Computed values

formula; space group; experiment; theory; remark; result
orthorhombic TbCu₃Te₃; #58; -; an optimally tuned hybrid (PBE-based); 4f levels left out; "calculated optimally tuned hybrid-functional separation between the lowest direct gap and the fundamental gap 0.00 eV; tuned short-range Hartree–Fock exchange fraction 31.2 %; position variance ⟨r²⟩ − ⟨r⟩² of the tuning Wannier function 3.32 Å²"
Ag2H3C6O4SCl; P21/c; volume 12.55 Å³/atom (295 K, diffraction); r2SCAN+rVV10; -; mean atomic volume 12.0 Å3/atom